DFT results

According to DFT (r2SCAN), ZnTe has a calculated E_g (direct) of 1.681 eV. As measured, ZnTe (F-43m) has a band gap of 2.28 eV (cubic, 300 K, direct).
At the DFT (PBE) level, TbNi4As12 (Im-3) shows a formation enthalpy of -0.27 eV/atom.
At the revPBE level, alpha-Ti shows a N(E) within ~0.2 eV of E_F of 1.038 states/eV per atom and an average Fermi velocity of 2.806 10⁵ m/s.
According to PET-MAD-S 1.6 (machine-learned potential), ordered In1.5Al0.5PN (Cm) has a formation enthalpy of -0.22 eV/atom.
According to DFT (PBE), Sr3FeTeO7 (I4mm) has a mass per unit volume of 5.308 g/cm3, an avg. NN distance r_NN of 2.136 Å, a lattice parameter a of 4.020 Å, a c-axis length of 21.61 Å and an average Te-site bond length (6 nearest neighbors) of 2.036 Å.
At the DFT (PBEsol) level, NaBiS2 (I4_1/amd) shows a calculated E_g (direct) of 0.905 eV. When NaBiS2 (alloy, Fm-3m) is measured, the band gap is 1.4 eV (nanostructure, optical absorption).
According to PET-OMat-S+D3(BJ) (machine-learned potential), In2BPAs2 (I-4m2) (remark: without LO-TO splitting) has a highest optical phonon frequency at Γ of 538 cm-1.
At the DFT (PBE) level, hexagonal GaP (applied [11-20]–[0001] shear of +1.2%) shows an avg. NN distance r_NN of 2.377 Å, a shortest center-to-vertex distance in the P coordination polyhedron of 2.377 Å and a maximum first-shell bond length around phosphorus of 2.392 Å.
At the r²SCAN+rVV10 level, CsCl-type TlI (Pm-3m) shows a bulk modulus of 23 GPa. When TlI (Cmcm) is measured, the bulk modulus is 17.1 GPa.
At the DFT (PBEsol) level, ordered CdS0.75Te0.25 (P3m1) ((0001) in-plane biaxial strain of -1.2%) shows an out-of-plane strain ε_⊥ for the (0001) orientation of 1.090 %.
According to DFT (LDA), Hf2CN (Imma) (remark: doubtful: it includes the strain energy of another functional's geometry) has a total energy with respect to the R-3m-ordered phase of -1.690 meV atom⁻¹.
At the SCAN level, orthorhombic NaOH ((001) in-plane biaxial strain of +1.5%) shows an electron band mass of 0.50 m_e.
According to DFT (PBE), ordered Ge1.5Si1.5N4 (Pm) has a hole effective mass (harmonic mean over directions) of 1.269 m_e.
According to DFT (LDA), ZrIr4Zn (F-43m) has a N(E) within ~0.2 eV of E_F of 0.795 states/eV per atom.
At the MACE-MPA-0 (machine-learned potential) level, SnSi5 (Imm2) (at a pressure of 1.5 GPa) shows a wavenumber of the lowest-lying optical phonon at the Brillouin zone centre (negative if imaginary) of 103.3 cm-1.
At the DFT (PBE) level, CoF2 (P4_2/mnm) ((001) in-plane biaxial strain of -3.6%) shows a magnetic moment per atom of 0.00 Bohr magnetons per atom.